DFT results

Crystal	Space group	Case	Theory	Remark	Result	experimental value
Nb2Al	Fmmm	-	r²SCAN	-	DOS near EF (about ±0.2 eV) 0.728 states/eV per atom; average electron speed at the Fermi level 4.517 10⁵ m/s; direction-averaged ωp 5.593 eV; ρ × λ (directional average) 9.265 10⁻¹⁶ Ω m²	-
NbMoS2Se2	P-6m2	-	r²SCAN+rVV10	-	lowest ω_opt(Γ) (< 0 if imaginary) 24.94 1/cm	-
Na₂TaBiO₆ (sodium tantalum bismuth oxide)	#146	+1.6% biaxial strain in the (0001) plane, other dimensions held	DD-r²SCANH	-	computed min. direct gap 3.235 eV	-
B8 aluminum arsenide	-	-	PBEsol	-	DOS near EF (about ±0.2 eV) 0.208 states/eV per atom; average electron speed at the Fermi level 6.650 10⁵ m/s	-
Ge1 Ir1 Si1 Ti1	#99	on the lattice of RuIrGeSi	vdW-DF2	-	DOS near EF (about ±0.2 eV) 0.496 states/eV per atom; average electron speed at the Fermi level 3.962 10⁵ m/s	-
W₂IrRh intermetallic	#123	-	HSE06	-	C13 221.6 GPa; C33 615.0 GPa; C44 237.6 GPa; Poisson's ratio (Hill) 0.259; longitudinal wave velocity of the polycrystalline aggregate 5.746 km s⁻¹; speed of sound (shear waves, polycrystal) 3.276 km s⁻¹	-
TiV2CN2	P-3m1	on the lattice of TiNb2CN2	HSEsol	-	computed bandgap 0.0 eV	-
Hf₂GaP (hafnium gallium phosphide)	#63	-	PET-OMat-S (machine-learned potential)	-	V/N 18 Å³ per atom	-
Ti₂Co intermetallic	#140	-	PBEsol	-	V/N 14 Å³ per atom	Ti2Co (Fd-3m): volume 12.70 Å³/atom (diffraction)
Sn₃Pb₅O₁₂ (tin lead oxide)	#1	-	r²SCAN+rVV10	-	formation enthalpy -1.4 eV per atom	-
cesium tantalate (CsTaO₃)	#221	-	HSE06	-	V/N 14 Å³ per atom	-
Sc2SbTe	R-3m	-	LDA	-	DOS near EF (about ±0.2 eV) 0.498 states/eV per atom; average electron speed at the Fermi level 5.121 10⁵ m/s	-
Al3 As2 Ga2 P3	#44	-	RS-DDH	-	computed min. direct gap 2.243 eV	-
germanium telluride (GeTe)	#166	-	HSEsol+SOC	-	computed bandgap 0.0 eV	GeTe (R3m): optical gap 0.8 eV (crystalline, approximate absorption edge, probably Burstein-shifted above the true gap)
SrHfF₆ (strontium hafnium fluoride)	#166	-	SevenNet-0 (machine-learned potential)	-	lowest ω_opt(Γ) (< 0 if imaginary) -25.49 1/cm	-
As1 Ga2 In2 Sb3	#25	-2% biaxial strain in the (100) plane	r²SCAN	without LO-TO splitting	ω_max(Γ) 226 1/cm	-
V3PdN	Pm-3m	-	r²SCAN	-	formation enthalpy -0.7 eV per atom	-
Cu2 S1 Te2	#12	-3% biaxial strain in the (001) plane	r²SCAN	-	longest S bond length in the first coordination shell 2.558 Å; out-of-plane strain normal to (001) 4.157 %	-
CaMg₅P₄ (calcium magnesium phosphide)	#164	-	PBEsol	-	electron effective mass m* 0.41 m_0	-
Cd₂Mg₂ZnSe₅ (cadmium magnesium zinc selenide)	#160	-	LDA	-	formation enthalpy -0.8 eV per atom	-
Ni₂In₃ intermetallic	#164	-1.6% uniaxial strain along [11-20]	r²SCAN+rVV10	-	V/N 17 Å³ per atom	unstrained Ni2In3 (P-3m1): volume 17.65 Å³/atom (diffraction)
Br1 Cs2 I3 Sn1	#71	-	PBEsol	-	bulk modulus B 14 GPa	-
Ga2 Ge1 Te1	#122	-	r²SCAN	-	ρ 5.317 g/cc; average nearest-neighbor distance 2.515 Å; lattice parameter a 5.962 Å; unit-cell parameter c 11.94 Å; ⟨d⟩ from the Te site to its 4 NNs 2.745 Å	-
arsenic selenide (As₂Se₃)	#164	+0.8% biaxial strain in the (0001) plane	B1WC	-	computed min. direct gap 1.129 eV	unstrained As2Se3 (phase not stated): smallest direct gap 2.0 eV (single crystal, 300 K, optical absorption)
As4 Ga2 In5 Sb3	#160	-3.6% uniaxial strain along [0001], other dimensions held	r²SCAN	without LO-TO splitting	ω_max(Γ) 261 1/cm	-
B2 Ba1 O6 Pb1	#148	-	PBEsol	without LO-TO splitting	ω_max(Γ) 1199 1/cm	-
trirutile magnesium tantalate	-	-0.8% uniaxial strain along [110]	MACE-MPA-0+D3(BJ) (machine-learned potential)	without LO-TO splitting	ω_max(Γ) 887 1/cm	-
Ti2NiSi	P4/mmm	-	PBEsol	-	formation enthalpy -0.6 eV per atom	-
V5Pd	Cmmm	-0.75% uniaxial strain along [001]	HSE06	-	lowest ω_opt(Γ) (< 0 if imaginary) 150.3 1/cm	-
Pt₈NiPd intermetallic	#83	+1.6% biaxial strain in the (001) plane	r²SCAN	-	out-of-plane strain normal to (001) -2.148 %	-
As1 Ga1 In3 N3	#156	-	r²SCAN	-	V/N 17 Å³ per atom	-
As1 Bi1 La2	#166	-	revTPSS	-	V/N 32 Å³ per atom	-